First-principles data

CdGeN2 [I-42d] was studied in hybrid DFT (HSE06), where its theoretical band gap equals 2.03 eV.
W10Re2GeSi [Pmma, No. 51] was studied in DFT (r2SCAN), where its shear modulus equals 163 GPa and its Young's modulus equals 415 GPa.
Ag14CuIn6Ga7O28 [P-3, No. 147] was studied in r²SCANh, where its formation energy equals -1.23 eV/atom.
Within r²SCAN+rVV10, the (0001) surface of Nb10S18F3 [P3m1, No. 156] is found to have a surface energy of 0.08 J/m2.
The (170) surface of MgCuGa2 [Cmcm, No. 63] was studied in DFT (r2SCAN), where its work function equals 3.89 eV.
Within r²SCAN+rVV10, PbZn(BO3)2 [P2/c] is found to have a volume of 10.1 Å³/atom.
Within DFT (r2SCAN), TbTc2 [P63/mmc, No. 194] is found to have a density of 10.72 g/cm³, an energy above competing phases of -123 meV/atom and a states at Fermi level of 1.12 per eV per atom.
Ag2ZnF4 [Fd-3m] was studied in DFT (r2SCAN), where its volume equals 15.2 Å³/atom.
TaS2 (tantalum disulfide) [Ama2, No. 40] was studied in r²SCAN+rVV10, where its magnetic moment equals 0.03 μB/atom.
Ca7CdO8 [P4/mmm, No. 123] was studied in DFT (r2SCAN), where its bulk modulus equals 120 GPa.
Within DFT (PBEsol), AlB2 (aluminum diboride) [P6/mmm, No. 191] (compare: mixture) is found to have a volume in PBEsol of 8.47 Å³ per atom and a formation energy in PBEsol of -0.069 eV per atom. Measurements on it find a formation enthalpy of -67 kJ/mol (hexagonal).
The (001) surface of CsSc4Ir2Sn2 [P4/mmm, No. 123] was studied in DFT (r2SCAN), where its surface energy equals 0.26 J/m2.
Within DFT (r2SCAN), a neutral oxygen vacancy in KBa3Ir6O19 [R3, No. 146] (O-rich) is found to have a formation energy of 0.34 eV.
Within DD-RSH-CAM with spin-orbit coupling, BiB3O6 (bismuth triborate) [Pca21, No. 29] is found to have a theoretical band gap of 5.48 eV. When BiB3O6 (C2) is measured, the band gap is 4.55 eV (single crystal).
Within DFT (r2SCAN), Li3CuMgBeAl4Se2S8 [P1, No. 1] is found to have a density of 2.68 g/cm³, an energy above competing phases of 36 meV/atom and a cohesive energy of 4.15 eV/atom.
Within r²SCAN+rVV10, TeSe2 [P-3m1, No. 164] is found to have a shear modulus of 19 GPa and a Young's modulus of 47 GPa.